Simulation summary

Formula  Space group  System  Functional  Remark  Highest zone-center phonon frequency [cm⁻¹]  observed
Cd1 Mg1 O4 Zn2  Pm  -  GGA-PBE  without LO-TO splitting  634  -
Re1 S1 Se1  -  2D sheet  GGA-PBEsol  without LO-TO splitting  399  -
F1 Mg1 N1 Zn1  P-6m2  -  GGA-PBE  without LO-TO splitting  412  -
diamond cubic Si  Fd-3m  -  GGA-PBEsol  without LO-TO splitting  516  highest zone-centre phonon = 520.9 cm⁻¹ (Raman)
cubic barium stannate  -  -  PW91  without LO-TO splitting  572  highest zone-centre phonon = 723 cm⁻¹ (cubic perovskite, single crystal, LO3 mode, flux-grown, far-IR spectroscopy)
Cu2TaNbO6  R3  -  GGA-PBE  without LO-TO splitting  786  -
Bi1 Sb1 Se1 Te2  -  2D sheet  PET-OMAD-S (machine-learned potential)  without LO-TO splitting  183  -
O3 Pd1 Sr2  Immm  +1% uniaxial strain parallel to [001]  r²SCAN  without LO-TO splitting  633  -
MoTe2 (molybdenum ditelluride)  -  2D sheet, isotropic in-plane strain of +2.4%  Stillinger-Weber (force field)  without LO-TO splitting  332  -
cubic strontium fluoride  Fm-3m  (110)-plane biaxial strain: +2%  DFT-LDA  without LO-TO splitting  298  unstrained SrF2 (fluorite, Fm-3m): highest zone-centre phonon = 383 cm⁻¹ (300 K)
Se1 Sn3 Te2  P-3m1  -  GGA-PBEsol  without LO-TO splitting  142  -
L10 PtPd  P4/mmm  -  vdW-DF-C09  without LO-TO splitting  214  -
Pb2SSe  P3m1  -  SevenNet-0 (machine-learned potential)  without LO-TO splitting  170  -
Al3 As1 B1 Sb3  R3m  -  SevenNet-l3i5 (machine-learned potential)  without LO-TO splitting  450  -
SiO2  P6222  +1.5% biaxial strain in the (0001) plane  non-SCC DFTB (tight binding)  without LO-TO splitting  1197  unstrained SiO2 (P42/mnm): highest zone-centre phonon = 966.2 cm⁻¹ (Raman)
rock-salt CaSe  Fm-3m  at 0.5 GPa  SevenNet-0 (machine-learned potential)  without LO-TO splitting  151  CaSe (Fm-3m) at ambient pressure: highest zone-centre phonon = 168 cm⁻¹ (single crystal, infrared reflection)
Li2CdSrH6  P4/mmm  -  PET-OMat-S (machine-learned potential)  without LO-TO splitting  1513  -
Ga1 In1 Se3  P6_3/mmc  -  SevenNet-0 (machine-learned potential)  without LO-TO splitting  237  -
Sn2ZrTiO6  P4/mmm  -  SevenNet-l3i5 (machine-learned potential)  without LO-TO splitting  793  -
Au2 K1 Rb1  Fm-3m  -  DFT-LDA  without LO-TO splitting  121  -
zincblende zinc sulfide  F-43m  -  MACE-MPA-0 (machine-learned potential)  without LO-TO splitting  251  highest zone-centre phonon = 276.9 cm⁻¹ (inelastic neutron scattering at room temperature)
hexagonal barium chloride  -  -1% uniaxial strain parallel to [11-20]  GGA-PBEsol  without LO-TO splitting  222  -
Bi1 Cl6 K2 Li1  P4/mmm  -  PET-OMat-S (machine-learned potential)  without LO-TO splitting  245  -
ScInN2  C2/m  -  PET-MAD-S 1.6 (machine-learned potential)  without LO-TO splitting  612  -